ZnZr3 [P63/mmc] by DFT (PBEsol) (remark: doubtful) -> ρab (phonon-limited, 300 K) 114.0 uOhm cm, phonon-limited electrical resistivity ρc at 300 K 119.8 uOhm cm, EPC constant λ 1.133, conduction-electron mean free path at 300 K 1.083 nm
KLi2F3 [I4/mmm] by DD-r²SCANH -> calculated direct band gap 13.16 eV
ordered BaS0.25Se0.75 [P4/mmm] by DFT-LDA -> ΔHf -2.10 eV/atom
Ta2Pt2In [I4/mmm] by r²SCAN+SOC (remark: doubtful: it includes the strain energy of another functional's geometry) -> ΔHf -0.48 eV/atom
Cu2AlBSe4 [I-4], +3% [001] uniaxial strain by r2SCAN meta-GGA -> atomic volume 19.4 Å³/atom
BaCaCu2Ga2 [P-3m1] by DFT-LDA -> N(E) within ~0.2 eV of EF 0.818 states/eV per atom
HfPdIn [Cmcm] by HSE06 hybrid DFT (remark: doubtful: it includes the strain energy of another functional's geometry) -> ΔHf -0.61 eV/atom
zinc-blende aluminum arsenide [F-43m], -2% biaxial strain parallel to (111) by PBEsol+D4 -> calculated energy band gap 1.13 eV; vs observed: unstrained AlAs (cubic, F-43m): band gap 2.16 eV (indirect)
Al4PAs2Sb [R3m], +2% [0001] uniaxial strain by HSE06 hybrid DFT -> calculated energy band gap 0.97 eV
CdZn2Ga [P4/mmm], constrained to the AuZn2Ga lattice by WC (remark: doubtful) -> mean carrier speed at the Fermi energy 12.66 10⁵ m/s
NiAs-type barium oxide, uniaxial strain ∥ [1-100]: +2.4%, transverse dimensions constant by PBEsol+D3(BJ)+SOC (remark: without LO-TO splitting) -> highest Γ-point phonon frequency 431 cm-1; vs observed: unstrained BaO (Fm-3m): highest zone-centre phonon 146 cm⁻¹ (infrared TO mode)
Ti10AlGa [C2/m] by DFT-LDA (remark: doubtful: it includes the strain energy of another functional's geometry) -> ΔHf -0.18 eV/atom
copper dialuminide [Immm] by RPA@r²SCAN (remark: doubtful: it includes the strain energy of another functional's geometry) -> ΔHf -0.05 eV/atom; vs observed: CuAl2 (I4/mcm): formation enthalpy -9.75 kcal/mol (298 K)
Heusler ScCu2In [Fm-3m] by DFT (PBEsol) -> N(E) within ~0.2 eV of EF 0.367 states/eV per atom, mean carrier speed at the Fermi energy 5.944 10⁵ m/s
HfCrSi2C4 [P3m1], constrained to the HfMoSi2C4 lattice by r2SCAN meta-GGA (remark: without LO-TO splitting) -> highest Γ-point phonon frequency 812 cm-1
ordered Mg0.25Zn0.75Te [P-43m] by HSE06 hybrid DFT -> ΔHf -0.71 eV/atom
ordered Sn0.5Ge0.5As [I-42d] by DFT (PBEsol) -> atomic volume 23.9 Å³/atom
KIrS2 [R3m], +1.5% [0001] uniaxial strain by DFT-LDA (remark: without LO-TO splitting) -> highest Γ-point phonon frequency 361 cm-1
BeZnSe2 [Pmc21] by r2SCAN meta-GGA (remark: without LO-TO splitting) -> highest Γ-point phonon frequency 518 cm-1
Ag3Al5 [Cmm2] by r2SCAN meta-GGA -> atomic volume 16.4 Å³/atom
HfW2Si2C5 [R3m] by PET-OMat-S (machine-learned potential) -> C44 30.64 GPa, Poisson's ratio (Voigt–Reuss–Hill average) 0.362, vL (polycrystal) 5.591 km s⁻¹, transverse elastic wave velocity in the polycrystal 2.601 km s⁻¹, Debye temperature derived from elastic moduli 374.8 K
GaBNAs [P-6m2], -1% biaxial strain parallel to (0001) by r²SCAN+D3(BJ) -> calculated direct band gap 0.481 eV
Sr2SnS3Se [Ama2] by r2SCAN meta-GGA -> CBM effective mass 0.44 m0
WCoGe [P63mc] by r2SCAN meta-GGA -> calculated energy band gap 0.00 eV
Ca3SSe2 [P-3m1], at 1 GPa by MS2 -> atomic volume 24.7 Å³/atom
BSeCl [Amm2] by HSE06+D3 (remark: without LO-TO splitting) -> highest Γ-point phonon frequency 1014 cm-1
Cs2SnBrI3 [Immm] by PET-OMat-S (machine-learned potential) (remark: without LO-TO splitting) -> highest Γ-point phonon frequency 84 cm-1
TaPt5 [C2/m] by DFT (PBEsol) -> softest optical mode frequency at q = 0 (negative if unstable) 103.2 cm-1
MgZn3S3Te [P3m1] by r2SCAN meta-GGA -> ΔHf -1.00 eV/atom
ordered Sn0.125Ge0.25Si0.625 [P-42m], +1% [001] uniaxial strain by DFT (PBEsol) -> strain energy 0.671 meV per atom, uniaxial stress (+ tensile, − compressive) 1.010 GPa
SrTiNiAs2 [I-4m2] by r2SCAN meta-GGA -> ΔHf -1.02 eV/atom
Ta2VSi2Ge [Cmmm] by PET-MAD-S 1.6 (machine-learned potential) -> softest optical mode frequency at q = 0 (negative if unstable) -46.60 cm-1